AgAuCl4 in C2/c, -2% biaxial strain in the (001) plane by r2SCAN+D3(BJ) -> average volume per atom 23.9 Å3/atom [observed: unstrained AgAuCl4 (C2/c): volume = 24.88 Å³/atom (diffraction)]
ordered Ga0.5Al0.5As in P3m1 by PET-OMAD-S (machine-learned potential) (remark: without LO-TO splitting) -> ω_max(Γ) 348 cm^-1
Co5Fe4 in I4/mmm, at the lattice parameters of Fe4Pd5 by HSE06 hybrid DFT (remark: doubtful: it relaxed to a cell whose proportions differ from the given one's by over 8%) -> net magnetization 2.52 μB/atom
ordered KCl0.5Br0.5 in R-3m by DFT-LDA -> average volume per atom 30.2 Å3/atom